DFT results

With PBEsol, we obtain for Cu₃TaS₂Te₂ (Cmm2, No. 35) (+3% strain applied along the [010] axis) (remark: without LO-TO splitting) a highest phonon wavenumber at q = 0 (without LO–TO splitting) of 404 1/cm.

Calculations on Hg₂Zn₄S₃Se₃ (P3m1, No. 156) (-1% strain applied along the [0001] axis) with PET-OMAD-S (machine-learned potential) (remark: without LO-TO splitting) yield a highest phonon wavenumber at q = 0 (without LO–TO splitting) of 330 1/cm.

With MACE-MPA-0 (machine-learned potential), we obtain for PbZn3O4 (P-4m2) (remark: without LO-TO splitting) a highest phonon wavenumber at q = 0 (without LO–TO splitting) of 456 1/cm.

With rev-vdW-DF2, we obtain for Ba₂AgAu₄Bi₃ (P4̄m2, No. 115) (remark: without LO-TO splitting) a highest phonon wavenumber at q = 0 (without LO–TO splitting) of 126 1/cm.

With r2SCAN, we obtain for FeAs₂ (Pnnm, No. 58) (remark: without LO-TO splitting) a highest phonon wavenumber at q = 0 (without LO–TO splitting) of 339 1/cm.

With SevenNet-l3i5+D3(BJ) (machine-learned potential), we obtain for LuAlCO (R3̄m, No. 166) (remark: without LO-TO splitting) a highest phonon wavenumber at q = 0 (without LO–TO splitting) of 730 1/cm.

Calculations on LiCu2PSe4 (I-42m) with PBEsol (remark: without LO-TO splitting) yield a highest phonon wavenumber at q = 0 (without LO–TO splitting) of 378 1/cm.

Calculations on In₂Sc₂AlN₅ (R3m, No. 160) (with the lattice vectors of Y₂Sc₂AlN₅) with r2SCAN (remark: without LO-TO splitting) yield a highest phonon wavenumber at q = 0 (without LO–TO splitting) of 631 1/cm.

Calculations on Rb₂HSeI (P2₁/m, No. 11) with PBEsol (remark: without LO-TO splitting) yield a highest phonon wavenumber at q = 0 (without LO–TO splitting) of 2282 1/cm.

Calculations on WTeO₆ (R3̄, No. 148) with r2SCAN (remark: without LO-TO splitting) yield a highest phonon wavenumber at q = 0 (without LO–TO splitting) of 974 1/cm.

With r2SCAN, we obtain for Ca₄SeTe₃ (Cmmm, No. 65) (+3% strain applied along the [010] axis) (remark: without LO-TO splitting) a highest phonon wavenumber at q = 0 (without LO–TO splitting) of 237 1/cm.

With PBEsol, we obtain for Al2GeSe (I-42d) (+3% biaxial strain in the (001) plane) (remark: without LO-TO splitting) a highest phonon wavenumber at q = 0 (without LO–TO splitting) of 370 1/cm.

Calculations on MnIn (P6/mmm, No. 191) (+2% strain applied along the [112̄0] axis) with SevenNet-0 (machine-learned potential) (remark: without LO-TO splitting) yield a highest phonon wavenumber at q = 0 (without LO–TO splitting) of 239 1/cm.

Calculations on RbMg₄Sb₃ (R3̄m, No. 166) with PBEsol (remark: without LO-TO splitting) yield a highest phonon wavenumber at q = 0 (without LO–TO splitting) of 303 1/cm.

In experiments on SiC (3-layer polytype, F-43m), the highest zone-centre phonon is 795 cm⁻¹ (Raman). With PBEsol, we obtain for SiC (P4₂/mnm, No. 136) (remark: without LO-TO splitting) a highest phonon wavenumber at q = 0 (without LO–TO splitting) of 901 1/cm.

Calculations on Ti2PdRhZn2In2 (P-4m2) with PET-OMat-S (machine-learned potential) (remark: without LO-TO splitting) yield a highest phonon wavenumber at q = 0 (without LO–TO splitting) of 238 1/cm.

With SevenNet-0+D3(BJ) (machine-learned potential), we obtain for Cd₂SeTe (I4̄2d, No. 122) (pressure: 0.5 GPa) (remark: without LO-TO splitting) a highest phonon wavenumber at q = 0 (without LO–TO splitting) of 180 1/cm.

With r2SCAN, we obtain for Ca₂MoO₅ (C2, No. 5) (pressure: 3 GPa) (remark: without LO-TO splitting) a highest phonon wavenumber at q = 0 (without LO–TO splitting) of 823 1/cm.

With r2SCAN, we obtain for InGa2AlAs4 (Amm2) (-2% uniaxial strain along [100]) (remark: without LO-TO splitting) a highest phonon wavenumber at q = 0 (without LO–TO splitting) of 358 1/cm.

Calculations on CeTeCl (P4/nmm, No. 129) with SevenNet-l3i5 (machine-learned potential) (remark: without LO-TO splitting) yield a highest phonon wavenumber at q = 0 (without LO–TO splitting) of 197 1/cm.

With HSE06, we obtain for MgSr₂Zn (P4/mmm, No. 123) (remark: without LO-TO splitting) a highest phonon wavenumber at q = 0 (without LO–TO splitting) of 161 1/cm.

Calculations on BeCdSn₂SbAs₃ (Cm, No. 8) (-3.6% equibiaxial strain in (001)) with PBEsol (remark: without LO-TO splitting) yield a highest phonon wavenumber at q = 0 (without LO–TO splitting) of 512 1/cm.

Calculations on Cu₂ZnI₄ (I4̄2m, No. 121) (-1% strain applied along the [100] axis) with r2SCAN (remark: without LO-TO splitting) yield a highest phonon wavenumber at q = 0 (without LO–TO splitting) of 171 1/cm.

With PBEsol+D3(BJ), we obtain for RbICl₂ (P6₃/mmc, No. 194) (remark: without LO-TO splitting) a highest phonon wavenumber at q = 0 (without LO–TO splitting) of 295 1/cm.

Calculations on In₃Ga₅Se₅S₃ (P3m1, No. 156) (+1.5% equibiaxial strain in (0001)) with rVV10 (remark: without LO-TO splitting) yield a highest phonon wavenumber at q = 0 (without LO–TO splitting) of 284 1/cm.

With PBEsol, we obtain for MgZr₄Cu (P4/mmm, No. 123) (remark: without LO-TO splitting) a highest phonon wavenumber at q = 0 (without LO–TO splitting) of 226 1/cm.

With PET-OMat-S (machine-learned potential), we obtain for CrFe₄Pt (F4̄3m, No. 216) (remark: without LO-TO splitting) a highest phonon wavenumber at q = 0 (without LO–TO splitting) of 378 1/cm.

Calculations on Cs₂HgPbSe₄ (I4̄, No. 82) with PET-OMAD-S (machine-learned potential) (remark: without LO-TO splitting) yield a highest phonon wavenumber at q = 0 (without LO–TO splitting) of 188 1/cm.

With rVV10, we obtain for Pb₂Bi₂STe₄ (R3m, No. 160) (remark: without LO-TO splitting) a highest phonon wavenumber at q = 0 (without LO–TO splitting) of 185 1/cm.

With r2SCAN, we obtain for Zr₂PdAl₃ (R3̄m, No. 166) (remark: without LO-TO splitting) a highest phonon wavenumber at q = 0 (without LO–TO splitting) of 453 1/cm.

With HSE06, we obtain for In₃Al₂P₂As₃ (Imm2, No. 44) (remark: without LO-TO splitting) a highest phonon wavenumber at q = 0 (without LO–TO splitting) of 401 1/cm.

With PBEsol, we obtain for Pb₂Ge₃ (C2/m, No. 12) (remark: without LO-TO splitting) a highest phonon wavenumber at q = 0 (without LO–TO splitting) of 248 1/cm.